MACE-MPA-0 (machine-learned potential) gives AgTaO3 in R-3c a volume of 12.5 Å³/atom. In experiments on AgTaO3 (R3c), the volume is 12.10 Å³/atom (diffraction).
PBE gives NbO in Pm-3m a volume of 12.7 Å³/atom. Measurements on NbO (Pm-3m) find a volume of 12.44 Å³/atom (diffraction).
PBEsol gives trigonal ordered In0.5Ga0.5P0.5Sb0.5 in No. 156 a volume of 26.9 Å³/atom.
PET-OMat-S (machine-learned potential) predicts that Ga2Al3As3Sb2 in R3m has a volume of 26.3 Å³/atom.